DFT results

* L12 YPt3 in Pm-3m: GGA-PBEsol volume 16.8 Å³/atom [measured: volume = 16.84 Å³/atom (diffraction)]
* In2GaAsSb2 in No. 156, uniaxial strain ε = -1% along [1-100]: PET-OMat-S (machine-learned potential) volume 31.9 Å³/atom
* ordered Sn0.25Si0.25Ge0.5 in No. 156, P3m1 site ordering, fraction of unlike pairs = 17%: GGA-PBE volume 25.8 Å³/atom
* In4C2Sn in No. 160, +4.5% (0001) biaxial strain: rev-vdW-DF2 volume 23.2 Å³/atom
* TlVC2 in No. 160: GGA-PBEsol volume 14.2 Å³/atom
* indium monophosphide: GGA-PBE volume 26.7 Å³/atom [measured: volume = 25.27 Å³/atom (diffraction)]
* Co3PbC in No. 221: GGA-PBEsol volume 11.4 Å³/atom
* MoAg in No. 187: MACE-MPA-0 (machine-learned potential) volume 16.5 Å³/atom
* GeSb2S4 in No. 119, P = 1 GPa: SevenNet-l3i5 (machine-learned potential) volume 23.4 Å³/atom
* ScGaO3 in No. 194, +1.2% (11-20) biaxial strain: GGA-PBEsol volume 11.1 Å³/atom
* wolfram: PET-OMat-S (machine-learned potential) volume 16.2 Å³/atom [measured: volume = 15.85 Å³/atom (298 K, diffraction)]
* LiCuS in No. 194, +3% (0001) biaxial strain: r²SCAN volume 15.2 Å³/atom
* Zr5CuPb3 in P63/mcm: EAM (force field) (remark: doubtful: it relaxed to a cell whose proportions differ from the given one's by over 8%) volume 26.2 Å³/atom
* yttrium dialuminide in No. 227: r²SCAN volume 20.2 Å³/atom
* FeCo2NiB4 in Amm2, +2.4% uniaxial strain along [001]: r²SCAN volume 7.8 Å³/atom
* PtVCSn in No. 156, P = 12 GPa: GGA-PBE volume 15.7 Å³/atom